Computed values

Q: What does r²SCAN give for tetragonal W2V3C5 (space group I-4m2) (cell parameters taken from W2Si3C5)?
A: The mean nearest-neighbour distance is 1.943 angstrom and the average distance from the V site to its 4 nearest neighbors is 1.927 angstrom.

Task: estimate the GGA-PBE result for SnSiO4 (space group F222) (-3% biaxial strain in the (001) plane).
Answer: maximum first-shell bond length around oxygen 1.971 angstrom and ε_zz (z normal to the (001) plane) 4.111 %

Task: estimate the GGA-PBE result for L21 Ru2FeSi.
Answer: E_form -0.35 eV per atom

Q: What does PBE+D3(BJ) give for rhombohedral Al4C3 (uniaxial [0001] strain of +1%)?
A: The E_strained − E_unstrained is 1.410 meV atom⁻¹ and the uniaxial stress σ (positive in tension) is 3.689 GPa.

Q: What does PBE+D3(BJ) give for CsI3 (space group I4/mmm)?
A: The atomic volume is 42.3 Å^3/atom.
When CsI3 (Pnma) is measured, the volume is 47.45 Å³/atom (diffraction).

Task: estimate the Tersoff (force field) result for trigonal ordered Ge0.25Si0.75 (space group P3m1).
Answer: atomic volume 20.6 Å^3/atom

Q: What does HSE03 give for hexagonal LiI (space group P63mc) (-2.25% (0001) biaxial strain)?
A: The calculated E_g is 5.26 eV.
Experiment gives LiI (P63mc) an optical gap of 6.12 eV (film, exciton spectrum).

Q: What does AM05 give for brannerite CdV2O6?
A: The atomic volume is 11.8 Å^3/atom.
In the lab, it shows a volume of 12.01 Å³/atom (diffraction).

Q: What does GGA-PBE give for a 2D sheet of Mo3Nb2VS12 (ε_biax = +3% in plane)?
A: The mean nearest-neighbour distance is 2.427 angstrom, the vertical height h between the lowest and highest atoms is 3.075 angstrom, the shortest bond length from V to its first coordination sphere is 2.385 angstrom and the maximum first-shell bond length around vanadium is 2.423 angstrom.

Task: estimate the GW (G0W0 from PBE) result for rhombohedral LaYAl2O6 (space group R32).
Answer: calculated E_g 6.90 eV

Task: estimate the r²SCAN result for β-NiMn.
Answer: elastic stiffness coefficient c12 118.0 GPa, elastic stiffness coefficient c13 144.5 GPa, elastic stiffness coefficient c33 173.5 GPa, elastic stiffness coefficient c44 123.4 GPa, maximum site-projected spin moment 3.834 Bohr magnetons and isotropic Poisson ratio (VRH) 0.326

Task: estimate the Stillinger-Weber (force field) result for rhombohedral ordered Hg0.5Zn0.5Se (space group R3m) (+2.4% biaxial strain in (11-20), no Poisson relaxation).
Answer: E_strained − E_unstrained 11.69 meV atom⁻¹ and mean in-plane normal stress in the tension-positive convention 3.001 GPa

Q: What does PET-OMAD-S+D3(BJ) (machine-learned potential) give for tetragonal KMgScN2 (space group P-4m2)?
A: The elastic stiffness coefficient c11 is 132.1 GPa, the elastic stiffness coefficient c12 is 62.96 GPa, the elastic stiffness coefficient c13 is 14.61 GPa, the elastic stiffness coefficient c33 is 72.42 GPa and the elastic stiffness coefficient c44 is -3.59 GPa.

Q: What does GGA-PBEsol give for Pb2HfTiO6 (space group P4/mmm) (remark: doubtful)?
A: The m_e* is 0.73 m_e.

Task: estimate the GLLB-SC result for hexagonal LiZnSb (space group P63mc) (uniaxial [010] strain of +2.4%).
Answer: hole conductivity effective mass (directional harmonic mean) 0.161 m_e

Task: estimate the PBEsol+SOC result for antifluorite Na2Se (space group Fm-3m) (+2% biaxial strain in the (110) plane, other dimensions held).
Answer: m_e* 0.22 m_e